Calculated properties

Compound & Symmetry & System & Theory & Remark & Result & experiment \\
\hline
sodium palladium hydride Na2PdH4 & I4/mmm & (101)-oriented surface, film 12.3 angstroms in thickness & HISS & - & calculated direct band gap 4.257 eV & - \\
gallium nitride GaN & - & slab model of the (110) surface, ≈8-Å-thick layer & HSEsol & - & calculated direct band gap 0.413 eV & - \\
MgAg2GeSe4 & I-4 & (100)-oriented surface, film 14.8 angstroms in thickness & HISS & - & calculated direct band gap 2.076 eV & - \\
monoclinic GaTe & - & two-dimensional (2D) nanosheet, number of layers: 2 & PBE0@PBE & - & calculated direct band gap 2.650 eV & GaTe (C2/m): band gap 1.67 eV (nanostructure, 4 layers, room-temperature photoluminescence peak) \\
cesium cadmium bismuth bromide CsCdBiBr6 & P312 & - & PBEsol & - & calculated direct band gap 3.539 eV & - \\
strontium gold phosphide SrAuP & P213 & - & r2SCAN+D4 & - & calculated direct band gap 1.082 eV & - \\
WSi2C3 & I-4m2 & (100)-oriented surface, film 4.7 angstroms in thickness & r2SCAN & doubtful: the gap is so narrow that the bands may be crossed or inverted & calculated direct band gap 0.035 eV & - \\
Pb2SnSTe2 & P-3m1 & (11-20) surface, 8.8 Å film & HSEsol & - & calculated direct band gap 1.336 eV & - \\
barium magnesium aluminum arsenide Ba2MgAl2As4 & C2/m & - & HSE06 & - & calculated direct band gap 1.171 eV; hole effective mass (harmonic mean over directions) 0.468 m_0 & - \\
scandium gallium aluminum oxide ScGa2AlO6 & C2/c & (001)-oriented surface, film 5.2 angstroms in thickness & HISS & - & calculated direct band gap 5.325 eV & - \\
Bi2STeI2 & Pm & two-dimensional (2D) nanosheet, number of layers: 3 & GW (G0W0 from PBEsol) & - & calculated direct band gap 1.827 eV & - \\
platinum palladium sulfide Pt3PdS8 & R-3m & two-dimensional (2D) nanosheet, 1 ML & rev-vdW-DF2 & - & calculated direct band gap 1.388 eV & - \\
ordered PbSe0.8Te0.2 & Immm & (100)-oriented surface, film 8.7 angstroms in thickness & HSE06 & - & calculated direct band gap 1.397 eV & - \\
cesium gallium bismuth hydride CsGaBiH & P3m1 & (11-20)-oriented surface, film 13.6 angstroms in thickness & PBEsol & - & calculated direct band gap 1.063 eV & - \\
silver zinc gallium telluride AgZnGaTe3 & Cm & (010)-oriented surface, film 4.3 angstroms in thickness & PBEsol & - & calculated direct band gap 1.663 eV & - \\
magnesium tin oxide MgSn2O3 & Pmm2 & - & HSE06+D3 & - & calculated direct band gap 2.278 eV & - \\